monoclinic Sc$_{2}$Ge$_{2}$Se$_{7}$ (C2/m, monoclinic)
functional: r2SCAN
volume: 27.3 Å³/atom

triclinic C$_{3}$H$_{6}$N$_{8}$ (P$\bar{1}$, triclinic), at p = 0.5 GPa
functional: HSE06+D3(BJ)
volume: 8.3 Å³/atom
measured: C3H6N8 (P-1) at ambient pressure: volume 8.57 Å³/atom (150 K, diffraction)

Cd3S2Se (P-4m2)
functional: HSE06
volume: 26.7 Å³/atom

orthorhombic Ru$_{4}$Co$_{2}$PdNi (Amm2, orthorhombic)
functional: PBEsol
volume: 12.4 Å³/atom

rhombohedral In$_{5}$SbAlP$_{7}$ (R3m, rhombohedral)
functional: PBEsol
volume: 25.4 Å³/atom

triclinic C$_{2}$H$_{7}$N$_{3}$O$_{2}$ (P$\bar{1}$, triclinic), (010) plane strained biaxially by +1.2%
functional: HSE06+D3
volume: 7.9 Å³/atom
measured: unstrained C2H7N3O2 (P-1): volume 7.98 Å³/atom (293 K, diffraction)

monoclinic MgCdHg$_{4}$S$_{6}$ (Cm, monoclinic), under uniaxial strain of -1.6% in the [100] direction
functional: PET-OMat-S (machine-learned potential)
volume: 26.0 Å³/atom

tetragonal Sc$_{5}$PdGe$_{4}$ (P4/mmm, tetragonal)
functional: vdW-DF2
volume: 20.2 Å³/atom

tetragonal Ba$_{4}$Bi$_{2}$O (I4mm, tetragonal)
functional: r2SCAN
volume: 37.8 Å³/atom

InGaAl5P7 (R3m), -1% biaxial strain in the (0001) plane
functional: PET-OMat-S (machine-learned potential)
volume: 21.3 Å³/atom

triclinic C$_{14}$H$_{4}$S$_{12}$ (P$\bar{1}$, triclinic)
functional: r2SCAN+D3(BJ)
volume: 15.2 Å³/atom
measured: volume 15.67 Å³/atom (292 K, diffraction)

orthorhombic CuPt (Pmma, orthorhombic)
functional: EAM (force field)
remark: doubtful: it relaxed to a cell whose proportions differ from the given one's by over 8%
volume: 12.7 Å³/atom

tetragonal YPd$_{5}$Al$_{4}$ (P4/mmm, tetragonal), under uniaxial strain of +0.75% in the [100] direction
functional: HISS
volume: 15.4 Å³/atom

monoclinic KAlSeS (C2, monoclinic)
functional: HSE06
volume: 29.4 Å³/atom

tetragonal HfTe (P4/nmm, tetragonal)
functional: r2SCAN+D3(BJ)
volume: 24.6 Å³/atom

monoclinic VZnCd$_{2}$Pb$_{3}$ (C2/m, monoclinic)
functional: r2SCAN
remark: not the ground state
volume: 25.2 Å³/atom